{"compound": "GaIn3PSb3", "space_group": "R3m, rhombohedral", "system": "at 1.5 GPa", "method": "DFT (r2SCAN)", "remark": "without LO-TO splitting", "highest phonon wavenumber at q = 0 (without LO–TO splitting) [cm⁻¹]": 311}
{"compound": "β-V2O5", "space_group": "P21/m, monoclinic", "system": "uniaxial ε_[100] = +2.4%, ε⊥ = 0", "observed": "unstrained V2O5 (P21/m): highest zone-centre phonon = 1017 cm⁻¹ (powder, Raman spectroscopy)", "method": "HSE06+D3(BJ)", "remark": "without LO-TO splitting", "highest phonon wavenumber at q = 0 (without LO–TO splitting) [cm⁻¹]": 1157}
{"compound": "K2AuLiS2", "space_group": "C2/m", "method": "DFT (r2SCAN)", "remark": "without LO-TO splitting", "highest phonon wavenumber at q = 0 (without LO–TO splitting) [cm⁻¹]": 597}
{"compound": "Al2O3", "space_group": "Cmc21", "system": "+3% biaxial strain in the (001) plane", "observed": "unstrained Al2O3 (corundum, R-3c): highest zone-centre phonon = 751 cm⁻¹ (ceramic, Raman backscattering)", "method": "DFT (r2SCAN)", "remark": "without LO-TO splitting", "highest phonon wavenumber at q = 0 (without LO–TO splitting) [cm⁻¹]": 1010}
{"compound": "AlMn3Cr2", "space_group": "P4/mmm, tetragonal", "system": "at 10 GPa", "method": "hybrid DFT (HSE06)", "remark": "without LO-TO splitting", "highest phonon wavenumber at q = 0 (without LO–TO splitting) [cm⁻¹]": 458}
{"compound": "CuRuZr4", "space_group": "Cmmm, orthorhombic", "system": "-1% (100) biaxial strain", "method": "DFT (r2SCAN)", "remark": "without LO-TO splitting", "highest phonon wavenumber at q = 0 (without LO–TO splitting) [cm⁻¹]": 235}
{"compound": "AlTi2Si", "space_group": "P4/mmm, tetragonal", "method": "N12", "remark": "without LO-TO splitting", "highest phonon wavenumber at q = 0 (without LO–TO splitting) [cm⁻¹]": 389}
{"compound": "Hf6N2O", "space_group": "P-31m, trigonal", "method": "SevenNet-0 (machine-learned potential)", "remark": "without LO-TO splitting", "highest phonon wavenumber at q = 0 (without LO–TO splitting) [cm⁻¹]": 415}
{"compound": "Ba2Zn2SiIn", "space_group": "P-6m2, hexagonal", "method": "DFT (r2SCAN)", "remark": "without LO-TO splitting", "highest phonon wavenumber at q = 0 (without LO–TO splitting) [cm⁻¹]": 229}
{"compound": "SiGe", "space_group": "R-3m, rhombohedral", "system": "+3% (11-20) biaxial strain", "observed": "Si0.5Ge0.5 (diamond-type random alloy, Fd-3m): highest zone-centre phonon = 490 cm⁻¹ (film, 300 K, Raman scattering)", "method": "Tersoff (force field)", "remark": "without LO-TO splitting", "highest phonon wavenumber at q = 0 (without LO–TO splitting) [cm⁻¹]": 490}
{"compound": "V3Cu2", "space_group": "I4/mmm", "system": "at 6 GPa", "method": "DFT-PBEsol", "remark": "without LO-TO splitting", "highest phonon wavenumber at q = 0 (without LO–TO splitting) [cm⁻¹]": 332}
{"compound": "AgCuTe4O10", "space_group": "P-1, triclinic", "method": "rVV10", "remark": "without LO-TO splitting", "highest phonon wavenumber at q = 0 (without LO–TO splitting) [cm⁻¹]": 678}